Task: estimate the DFT-PBEsol result for LaSi (lanthanum silicide) [No. 63].
Answer: ρ<sub>calc</sub> 5.61 g/cm3 and total density of states (TDOS) at E<sub>F</sub> 0.80 per eV per atom
In experiments on LaSi (orthorhombic, Pnma), the density is 5.386 g/cm³ (X-ray density).

Task: estimate the r2SCAN+rVV10 result for LaLuSe3 [Cmcm].
Answer: ρ<sub>calc</sub> 6.90 g/cm3, energy above the convex hull of competing phases -10 meV per atom and cohesive energy E<sub>c</sub> 5.62 eV/atom

Task: estimate the PBE0 result for Y<sub>7</sub>AlGeSi<sub>7</sub>O<sub>28</sub> [No. 1].
Answer: volume per atom 13 Å^3/atom

Task: estimate the DFT-r2SCAN result for TiAl [R-3m].
Answer: computed E<sub>g</sub> 0.0 eV
As measured, TiAl (P4/mmm) has a band gap of 0 eV (metallic, no gap).

Q: What does DFT-r2SCAN give for Lu<sub>3</sub>Ga<sub>5</sub>O<sub>12</sub> garnet?
A: The ρ<sub>calc</sub> is 7.85 g/cm3, the energy above the convex hull of competing phases is -24 meV per atom and the cohesive energy E<sub>c</sub> is 5.85 eV/atom.

Q: What does DFT-r2SCAN give for Y4Te5 [I4/m]?
A: The computed E<sub>g</sub> is 0.0 eV.

Q: What does DFT-r2SCAN give for the (100) surface of Si4TeSe7 [P2]?
A: The γ<sub>surf</sub> is 0.3 J m-2.

Q: What does r2SCAN+rVV10 give for CuNb<sub>7</sub>S<sub>16</sub> (copper niobium sulfide) [No. 13]?
A: The compression modulus is 48 GPa.

Task: estimate the DFT-r2SCAN result for Y7ZnS5 [Cmcm].
Answer: compression modulus 85 GPa

Q: What does DFT-r2SCAN give for a (0001)-oriented surface of IrPtAlSi<sub>3</sub> (iridium platinum aluminum silicide) [No. 160]?
A: The γ<sub>surf</sub> is 1.1 J m-2.

Q: What does DFT-r2SCAN give for GdMgAlO4 [P21/c]?
A: The shear modulus is 104 GPa and the Young modulus is 263 GPa.

Task: estimate the DFT-r2SCAN result for Mg<sub>3</sub>Be<sub>8</sub>Al<sub>6</sub>Ge<sub>2</sub>N<sub>16</sub> [No. 164].
Answer: ρ<sub>calc</sub> 3.51 g/cm3, energy above the convex hull of competing phases 95 meV per atom and cohesive energy E<sub>c</sub> 5.20 eV/atom

Q: What does band alignment in G0W0 (on r2SCAN's bands) give for the (110) surface of Sr4Sm4Ga3AlO16 [Cm] (remark: about 0.8 eV less on a face of like energy; 4f levels left out)?
A: The G₀W₀ ionisation potential (IP) is 7.69 eV, the EA (G0W0) is 1.43 eV, the one-shot GW hole barrier ΔE<sub>v</sub> from CdTe for the most stable surface is 1.40 eV and the lower of the electron and hole barriers from CdTe (G0W0) is 1.40 eV.

Task: estimate the OFR2 result for intermetallic VNi [No. 123].
Answer: E<sub>form</sub> -0.2 eV/atom

Q: What does DFT-r2SCAN give for AuTi<sub>4</sub>N<sub>3</sub> (gold titanium nitride) [No. 194] (rich: N)?
A: The E<sub>surf</sub> for the lowest-energy termination of the most easily formed face in the N-rich limit is 1.92 J m-2 and the Φ (lowest-energy face, lowest-energy termination, N-rich limit) is 3.60 eV.

Task: estimate the DFT-HSE06 result for BaAu<sub>2</sub>SnSe<sub>4</sub> (barium gold tin selenide) [No. 114].
Answer: computed direct band gap 2.57 eV and computed electronic band gap E<sub>g</sub> with SOC included 2.37 eV